Computed values

## cubic InTa4Te4Se4 (space group F-43m)
DFT-PBEsol results
formation enthalpy: -0.55 eV per atom

## trigonal Al2GaInO6 (space group P-3m1)
PBE+D2 results
CBM effective mass: 0.29 m_0

## cubic PtFe (space group Pm-3m)
DFT-PBE results
remark: not the ground state
cell volume per atom: 14.3 Å3/atom
measured: PtFe (P4/mmm): volume 13.80 Å³/atom (diffraction)

## hexagonal V2SiN2S2 (space group P-6m2), -1.6% isotropic strain within the (0001) plane
MACE-MPA-0 (machine-learned potential) results
strain energy E_s: 7.338 meV/atom
mean in-plane stress (negative in compression): -6.562 GPa

## monoclinic ordered Hf0.6Zr0.4N (space group C2/m), [001] axis strained uniaxially by -1.6%
optB88-vdW results
electronic DOS g(E_F): 0.297 states/eV per atom

## monoclinic Mo2WTa (space group P2/m)
EAM (force field) results
cell volume per atom: 16.2 Å3/atom

## rhombohedral AlGa5As6 (space group R3)
DFT-r2SCAN results
cell volume per atom: 22.8 Å3/atom

## hexagonal AlCoZr6Sb (space group P-62m)
MACE-MPA-0 (machine-learned potential) results
remark: doubtful: it relaxed to a cell whose proportions differ from the given one's by over 8%
cell volume per atom: 20.6 Å3/atom

## Fe2OTe (space group R-3m)
DFT-PBEsol results
remark: not the ground state
formation enthalpy: -0.20 eV per atom

## orthorhombic AlInAsSb (space group Pmm2)
PET-MAD-S 1.6 (machine-learned potential) results
cell volume per atom: 28.7 Å3/atom

## GaAlBN3 (space group Cmcm)
DFT (LDA) results
remark: doubtful: it includes the strain energy of another functional's geometry
formation enthalpy: -0.80 eV per atom

## rhombohedral Hg3Mg3BeSe7 (space group R3m)
SevenNet-0 (machine-learned potential) results
remark: without LO-TO splitting
highest phonon wavenumber at q = 0 (without LO–TO splitting): 505 cm^-1

## orthorhombic ordered In0.5Ga0.5N (space group Pmmn)
PET-OMat-S (machine-learned potential) results
remark: doubtful: it includes the strain energy of another functional's geometry
formation enthalpy: -0.02 eV per atom

## cubic double perovskite AlSr2SbO6, [110] axis strained uniaxially by +1.5%
PBE+D4 results
calculated bandgap: 1.31 eV

## trigonal Hf2N2Te (space group P-3m1)
DFT (LDA) results
remark: doubtful: it includes the strain energy of another functional's geometry
formation enthalpy: -1.68 eV per atom

## trigonal NiCl2 (space group P-3m1)
DFT (LDA) results
net magnetic moment μ: 0.67 μB per atom